With r²SCAN, we obtain for orthorhombic Ca$_3$LaPd$_2$ in Pmc2$_1$, #26 a permittivity at 633 nm (ε1) of -8.0 and a permittivity at 633 nm (ε2) of 9.5.

Calculations on monoclinic PbO$_2$ in C2/m, #12 with r²SCAN yield a volume of 14.7 Å³/atom. Measurements on PbO2 (P42/mnm) find a volume of 13.88 Å³/atom (diffraction).

Calculations on rhombohedral ordered YAs$_{0.5}$P$_{0.5}$ in R$\bar{3}$m, #166 with r²SCAN yield a nearest neighbours (Y–P) of 2.85 Å and a nearest neighbours (Y–As) of 2.90 Å.

Calculations on monoclinic Zn$_2$Cr$_2$O$_7$ in Cm, #8 with r2SCAN+U yield a bulk over shear modulus of 2.79, a longitudinal sound speed of 6.13 km/s, a transverse sound speed of 3.02 km/s, a mean sound speed of 3.39 km/s, a Debye temperature of 440 K and a minimum lattice thermal conductivity of 1.3 W/(m K).

With HSE06, we obtain for Ca5AlTi3NbSi5O25 in P-1 a calculated band gap of 4.66 eV.

With r²SCAN, we obtain for InAuCa4N2 in #38 a resistivity times mean free path along worst axis of 424 ×10⁻¹⁶ Ω m².

Calculations on hexagonal Sc$_4$C$_2$BiS in P$\bar{6}$m2, #187 with r²SCAN yield a mean Bader basin volume (Sc) of 10.4 Å³, a mean Bader basin volume (C) of 18.7 Å³, a mean Bader basin volume (Bi) of 34.1 Å³ and a mean Bader basin volume (S) of 23.6 Å³.

With r²SCAN, we obtain for orthorhombic Sc$_4$C$_2$As in Cmcm, #63 a largest spin moment within a sphere of 0.17 μB.